Simulation summary

Experiment gives Ga (Cmcm) a volume of 18.68 Å³/atom (257 K, diffraction). Calculations on fcc elemental gallium with DFT-PBE yield a volume of 19 Å^3/atom.

Calculations on trigonal TiZrS4 [#156] with PET-MAD-S 1.6+D3(BJ) (machine-learned potential) yield a volume of 21 Å^3/atom.

When SiO2 (P41212) is measured, the volume is 14.11 Å³/atom (10 K, diffraction). Calculations on alpha-cristobalite silicon dioxide [#92] with DFT-PBEsol yield a volume of 15 Å^3/atom.

With DFT-PBEsol, we obtain for monoclinic In4GaAlP6 [#8] a volume of 24 Å^3/atom.

With SevenNet-l3i5 (machine-learned potential), we obtain for orthorhombic Cs2Pb2H3Br3 [#25] (remark: doubtful: it relaxed to a cell whose proportions differ from the given one's by over 8%) a volume of 38 Å^3/atom.

When CuGaS2 (I-42d) is measured, the volume is 18.75 Å³/atom (diffraction). Calculations on orthorhombic copper gallium disulfide [#31] with DFT-PBEsol yield a volume of 16 Å^3/atom.

Calculations on cubic Heusler Mn3Ga (-1% isotropic strain within the (001) plane) with DFT-PBE (remark: not the ground state) yield a volume of 12 Å^3/atom.

Calculations on triclinic HfGeZr2O8 [#1] with PET-MAD-S 1.6 (machine-learned potential) yield a volume of 11 Å^3/atom.

Calculations on tetragonal Cr3AgN [#115] with PET-OMat-S (machine-learned potential) (remark: doubtful) yield a volume of 12 Å^3/atom.

Calculations on orthorhombic HfNiSi4 [#38] (pressure: 4 GPa) with PET-OMAD-S (machine-learned potential) yield a volume of 14 Å^3/atom.

With PBE+U, we obtain for tetragonal Na4CuCoF8 [#140] a volume of 14 Å^3/atom.

Calculations on cubic Ga3AlN4 [#215] (uniaxially strained by +0.5% along [111]) with GFN1-xTB (tight binding) yield a volume of 13 Å^3/atom.

With DFT-PBEsol, we obtain for Hf4CN3 [C2/m] (C2/m order with 42% unlike pairs) a volume of 12 Å^3/atom.

When unstrained NaI (Fm-3m) is measured, the volume is 33.90 Å³/atom (diffraction). With DFT-PBEsol, we obtain for cubic sodium iodide [#225] (+1.2% isotropic strain within the (001) plane) a volume of 33 Å^3/atom.

With DFT (r2SCAN), we obtain for TaNbP2 [Imm2] a volume of 16 Å^3/atom.

Calculations on trigonal SnGeSi [#156] with DFT-PBE yield a volume of 27 Å^3/atom.